When ZnGa2O4 (Fd-3m) is measured, the electronic permittivity is 3.78 (single crystal, infrared ellipsometry). According to DFT-r2SCAN, spinel ZnGa2O4 (space group Fd-3m) has a r2SCAN electronic dielectric constant of 3.85.